Calculated properties

compound  space group  case  method  remark  cell volume per atom [Å3/atom]  expt.
Bi2RuFeO6  #146  -  DFT-PBEsol  doubtful  12.1  -
TiBr4  #15  (001) in-plane biaxial strain of -2.4%  PET-MAD-S 1.6+D3(BJ) (machine-learned potential)  -  28.4  unstrained TiBr4 (Pa-3): volume = 35.67 Å³/atom (diffraction)
2H-WSe2  #194  (0001) in-plane biaxial strain of -0.75%  rev-vdW-DF2  -  20.4  unstrained WSe2 (P63/mmc): volume = 20.26 Å³/atom (diffraction)
ThHf2O6  #162  -  SevenNet-0 (machine-learned potential)  -  14.2  -
Al4PAs3  #25  (001) in-plane biaxial strain of -0.8%  GFN1-xTB (tight binding)  -  21.4  -
PbTiI6  #146  -  vdW-DF2  -  41.5  -
PbZrO3  #38  -  PET-OMat-S (machine-learned potential)  -  15.0  volume = 14.36 Å³/atom (diffraction)
Ag2PdSn  #156  -  PET-OMat-S (machine-learned potential)  -  19.2  -
CoAl3  #123  -  DFT-PBE  -  14.2  -
Ag11CuSn4  #42  (010) in-plane biaxial strain of -1.5%  DFT-PBE  -  18.8  -
rock-salt SnSe  -  -  rev-vdW-DF2  -  27.4  volume = 27.27 Å³/atom (diffraction)
SnSi4Ge5  #160  (0001) in-plane biaxial strain of -2%  MACE-MPA-0 (machine-learned potential)  -  22.5  -
HfZrAlN3  #156  -  DFT (LDA)  -  10.3  -
NbW3  #10  -  r2SCAN+rVV10  -  16.2  -
YHf2Nb  #25  -  DFT-PBE  -  23.1  -
TaW2  #69  -  r2SCAN+SOC  -  16.5  -
rock-salt SnS  Fm-3m  -  SevenNet-l3i5 (machine-learned potential)  -  25.0  volume = 24.39 Å³/atom (diffraction)
KLaTi2O6  #123  uniaxial strain ∥ [100]: +1.5%  DFT (LDA)  -  11.6  -
SnGeS2  R-3m  -  PET-MAD-S 1.6 (machine-learned potential)  -  22.3  -
Y2CdP2Br2  R3m  -  DFT (LDA)  -  27.5  -
LiBiF6  #148  -  DFT-r2SCAN  -  12.6  volume = 13.55 Å³/atom (diffraction)
HfCo5NiGe6  #35  uniaxial strain ∥ [100]: +1.5%  DFT-PBEsol  -  12.9  -
TiW  #65  (010) in-plane biaxial strain of +0.8%  DFT-PBE  -  16.3  -
Ga2InB3P6  #146  under 3 GPa  rev-vdW-DF2  -  15.6  -